DFT results

Ba$_3$Co$_{10}$O$_{17}$ (R$\bar{3}$m, #166) by r2SCAN → V/N 11.1 Å³ per atom [experimental value: volume 11.20 Å³/atom (296 K, diffraction)]
Ba$_3$In$_2$P$_4$ (C2/c, #15) by r2SCAN+rVV10 → V/N 29.9 Å³ per atom
Co$_5$Al$_4$Ge (P4/mmm, #123) by r2SCAN → V/N 11.5 Å³ per atom
Cu$_3$AuAl$_4$Te$_8$ (P1, #1) by r2SCAN+rVV10 → V/N 27.6 Å³ per atom
In$_3$Se$_2$S$_2$ (C2/m, #12) by r2SCAN+rVV10 → V/N 23.5 Å³ per atom
Mg$_2$Ag$_6$Ga$_3$ (P$\bar{1}$, #2) by r2SCAN → V/N 17.6 Å³ per atom
CrPd6Te2 (I-4m2) by r2SCAN → V/N 19.1 Å³ per atom
Bi$_8$MoAs$_7$S$_{24}$ (P1, #1) by r2SCAN+rVV10 → V/N 23.7 Å³ per atom